DFT results

| Crystal | Symmetry | Case | Functional | Remark | Atomic volume [Å³/atom] | experiment |
|---|---|---|---|---|---|---|
| WRh2Al | P4/mmm | - | r2SCAN+rVV10 | - | 13.8 | - |
| Zr4Zn3AgIn4 | Imm2, #44 | - | PET-MAD-S 1.6 (machine-learned potential) | - | 19.7 | - |
| HfZr2Zn3 | P4/mmm, #123 | - | GGA-PBEsol | - | 17.7 | - |
| AuAlS2 | C2/c | +0.75% biaxial strain in the (001) plane | PET-OMat-S (machine-learned potential) | - | 19.6 | - |
| InAl4P4N | R3m, #160 | - | r²SCAN | - | 19.4 | - |
| Zr2Pt2Se7Te | P3m1, #156 | +1.5% axial strain in the [1-100] direction | rVV10 | - | 24.8 | - |
| D03 Fe3Ga | - | - | HSE12s | - | 13.2 | Fe3Ga (Pm-3m): volume = 12.67 Å³/atom (diffraction) |
| RuPdNi2Si2 | P4mm | - | HSE | - | 12.1 | - |
| ZnInGaZrN4 | Pm | - | PET-OMAD-S (machine-learned potential) | - | 13.5 | - |
| cubic indium nitride | - | - | PET-OMAD-S (machine-learned potential) | - | 15.5 | InN (P63mc): volume = 15.39 Å³/atom (diffraction) |
| Cd5STe4 | R3m, #160 | - | PET-OMat-S (machine-learned potential) | - | 34.2 | - |
| Mg4ZnS2Te3 | Imm2, #44 | - | GGA-PBEsol | - | 27.6 | - |
| Ba2TiMnSe6 | P-3m1, #164 | - | r²SCAN | not the ground state | 26.0 | - |
| Li2Tl2STe3 | C2, #5 | ε_biax = +0.5% in the (001) plane | GGA-PBEsol | - | 30.5 | - |
| In5GaAs2Sb4 | P3m1 | - | vdW-DF-cx | - | 31.9 | - |
| strontium orthoplumbate | Pbam, #55 | - | r²SCAN | - | 15.7 | volume = 15.47 Å³/atom (diffraction) |
| Ca3Ga2Sb4 | C2/c, #15 | - | r2SCAN0 | - | 29.6 | - |
| InGa5Te3Se3 | Cm | +2% uniaxial strain along [010] | PET-OMAD-S+D3(BJ) (machine-learned potential) | - | 26.0 | - |
| silica | P21/c, #14 | ε_biax = -1.6% in the (001) plane | non-SCC DFTB (tight binding) | - | 13.0 | unstrained SiO2 (P3221): volume = 13.03 Å³/atom (diffraction) |
| Sr3Hf3Sb2P4 | P-1, #2 | - | PET-MAD-S 1.6 (machine-learned potential) | - | 25.0 | - |
| aluminum tantalate | Cmmm, #65 | - | r²SCAN | - | 10.3 | AlTaO4 (C2/m): volume = 11.73 Å³/atom (diffraction) |
| YV2Ga2 | I4/mmm | - | HSE | - | 17.4 | - |
| K2AgSb | Cmcm, #63 | -2.25% axial strain in the [100] direction | HSE | - | 34.4 | unstrained K2AgSb (C2221): volume = 33.97 Å³/atom (diffraction) |
| Sr3ZnCuO5 | Imm2, #44 | - | GGA-PBEsol | - | 13.9 | - |
| RhPtNiAl3 | P3m1, #156 | ε_biax = -1.5% in the (0001) plane | r²SCAN | - | 13.0 | - |
| CrB-type YGe | - | - | PET-OMAD-S (machine-learned potential) | - | 22.0 | - |
| CaIrPtO6 | P312, #149 | - | HSE | - | 12.9 | - |
| cobalt phosphoselenide | P213, #198 | - | HSEsol+SOC | - | 13.9 | - |
| Ga5Al3N8 | P3m1, #156 | - | PET-OMAD-S (machine-learned potential) | - | 11.0 | - |
| Rh3Co | Pm-3m | - | GGA-PBEsol | - | 12.9 | - |
| In3AlSb4 | Pm, #6 | - | BEEF-vdW | - | 35.6 | - |
| lithium antimonide | Fm-3m, #225 | - | TM | - | 16.7 | volume = 17.75 Å³/atom (diffraction) |